When rock-salt BaTe [Fm-3m, no. 225] (+3.6% uniaxial strain along [001], other dimensions held) is calculated with PBEsol, the lowest optical phonon at the zone centre (negative if imaginary) is 68.83 cm⁻¹, the mean electronic relative permittivity is 6.146 and the long-wavelength refractive index (mean over directions) is 2.479. Measurements on unstrained BaTe (Fm-3m) find a refractive index of 2.44 (at 589 nm). Measurements on unstrained BaTe (rock-salt, Fm-3m) find an electronic permittivity of 5.3.
We ran PBE+rVV10L on CuAl [P4/mmm] and found that its density of states within about 0.2 eV of the Fermi level is 0.310 states/eV per atom.
When Ba2PCl [R-3m, no. 166] (+1.5% biaxial strain in the (10-10) plane) is calculated with AM05, the volume is 35.9 Å³ per atom. When unstrained Ba2PCl (R-3m) is measured, the volume is 35.15 Å³/atom (diffraction).
When an atomically thin sheet of WSSe (+1% biaxial strain in its plane) is calculated with SevenNet-0 (machine-learned potential), the energy relative to the unstrained cell is 2.764 meV/atom and the mean in-plane stress, positive in tension is 1.418 N/m.
When Cu2ClI [P3m1, no. 156] is calculated with SevenNet-0 (machine-learned potential), the volume is 23.7 Å³ per atom.
We ran LAK on WTiO4 [Pmn21, no. 31] (at 6 GPa) and found that its density of states within about 0.4 eV of the Fermi level is 0.411 states/eV per atom.
We ran LDA on ZrReS4 [P-6m2, no. 187] (remark: doubtful: it includes the strain energy of another functional's geometry) and found that its energy of formation is -0.96 eV per atom.
We ran LDA on ZrMoMn2Ru4 [R-3m, no. 166] and found that its net moment is 0.98 μB per atom.
We ran PBEsol on BaSrTi2O6 [Pm, no. 6] (+0.75% uniaxial strain along [010]) (remark: doubtful: the cells may differ in a second way, such as a distortion that only some of them made, so their differences needn't come from the stated change) and found that its lattice constant a is 3.958 Å, its lattice constant c is 3.930 Å, its mean distance to the nearest neighbour is 2.084 Å, its shortest distance from Ti to its first shell of neighbours is 1.880 Å, its longest distance from Ti to its first shell of neighbours is 2.078 Å and its mean transverse strain is -0.303 %.
When tetragonal rutile SnO2 (-2% biaxial strain in the (001) plane) is calculated with rigid-ion Morse (force field), the lowest optical phonon at the zone centre (negative if imaginary) is 148.6 cm⁻¹.
When η-AuSn4 [Ccce, no. 68] is calculated with r²SCAN, the density of states within about 0.2 eV of the Fermi level is 0.394 states/eV per atom.
We ran PBEsol on Ta5VN6 [P-6, no. 174] (+0.5% uniaxial strain along [1-100]) and found that its density of states within about 0.4 eV of the Fermi level is 0.183 states/eV per atom, its energy relative to the unstrained cell is 0.337 meV/atom and its uniaxial stress, positive in tension is 2.144 GPa.
When LaInSc2O6 [R3, no. 146] is calculated with MACE-MPA-0 (machine-learned potential), the energy of formation is -3.04 eV per atom.
We ran PBEsol on Ba2ZrTiO6 [P4/mmm] (at 8 GPa) and found that its lattice constant a is 5.683 Å, its lattice constant c is 4.052 Å, its density is 6.467 g/cm³ and its mean distance to the nearest neighbour is 2.148 Å.
When WMo3 [Cmmm, no. 65] is calculated with PBEsol, the lowest optical phonon at the zone centre (negative if imaginary) is 103.6 cm⁻¹.
When In3GaSe3S [P3m1, no. 156] (+0.75% biaxial strain in the (0001) plane) is calculated with PBE+D3(BJ), the mean electron mass is 0.08 electron masses.
When HfMo2N3 [P-3m1, no. 164] is calculated with PBEsol, the density of states within about 0.4 eV of the Fermi level is 0.374 states/eV per atom.
We ran PBEsol on an atomically thin sheet of InAsSTe2 (remark: without LO-TO splitting) and found that its top optical phonon is 236 cm⁻¹.
When WMo5C6 [Amm2] (-1.5% uniaxial strain along [001]) is calculated with PBEsol, the volume is 10.1 Å³ per atom.
When CaPbTe2 [P4/mmm, no. 123] (+2.4% biaxial strain in the (001) plane) is calculated with LDA, the hole mass (harmonic mean over directions) is 0.151 m_e, the energy relative to the unstrained cell is 13.16 meV/atom and the mean in-plane stress, positive in tension is 2.657 GPa.
When TlAg3Se2 [C2/m, no. 12] (-1.6% biaxial strain in the (001) plane) is calculated with PBE (remark: doubtful: the gap is so narrow that the bands may be inverted), the mean electron mass is 0.23 electron masses.
When CdZrO3 [R3c, no. 161] (+0.5% biaxial strain in the (10-10) plane) is calculated with PBEsol, the lattice constant c is 14.57 Å, the density is 6.442 g/cm³, the mean distance to the nearest neighbour is 2.091 Å, the shortest distance from Zr to its first shell of neighbours is 2.056 Å, the longest distance from Zr to its first shell of neighbours is 2.169 Å and the strain normal to the (10-10) plane is -0.481 %.
We ran PBE on MoAl2 [Fm-3m] and found that its density of states within about 0.2 eV of the Fermi level is 0.945 states/eV per atom, its mean Fermi velocity is 3.898 10⁵ m/s and its spin polarisation near the Fermi level is -14.84 %.
When MgZnF4 [P-421m] (+1% biaxial strain in the (001) plane) is calculated with PBE, the calculated band gap is 4.62 eV.
When normal spinel CoGa2O4 is calculated with PBEsol, the volume is 10.3 Å³ per atom.
When W12TaMo [P-1, no. 2] is calculated with SevenNet-l3i5 (machine-learned potential), the volume is 16.3 Å³ per atom.
When Ge3Si5 [R3m] is calculated with PBEsol, the volume is 21.5 Å³ per atom.
We ran HSE06@PBE on W2SSe3 [Pmm2, no. 25] and found that its calculated band gap is 1.34 eV.
We ran r²SCAN on MnFe3 [Pmm2, no. 25] and found that its volume is 10.0 Å³ per atom.
We ran SevenNet-l3i5 (machine-learned potential) on BaSrZr2O6 [Amm2, no. 38] and found that its lowest optical phonon at the zone centre (negative if imaginary) is -35.79 cm⁻¹.
When Cs2CdTe2O6 [R-3m] is calculated with SevenNet-0+D3(BJ) (machine-learned potential), the elastic constant C44 is 10.80 GPa, the Poisson's ratio (Hill average) is 0.329, the longitudinal speed of sound in a polycrystal is 3.426 km/s, the transverse speed of sound in a polycrystal is 1.731 km/s and the elastic Debye temperature is 212.0 K.
We ran PBE on NiFe [Pm-3m, no. 221] and found that its net moment is 1.76 μB per atom. Experiment gives NiFe (alloy, Fm-3m) a saturation moment per atom of 1.64 μB (magnetic induction).